DFT results

MoLa2O6 in I41/acd, germanium substituting for molybdenum, substituted fraction x = 1/4 | MS-B86bl | computed largest spacing between adjacent energy levels near the Fermi level: 2.603 eV | computed electronic gap between occupied and empty levels: 0.017 eV [experiment: MoLa2O6 (I41/acd): optical gap 3.65 eV (at an unstated temperature, by reflection spectroscopy, on a powder)]
ordered Hf0.75Zr0.25O2 in I-42m | DD-RSH-CAM | computed largest spacing between adjacent energy levels near the Fermi level: 7.354 eV | computed electronic gap between occupied and empty levels: 7.354 eV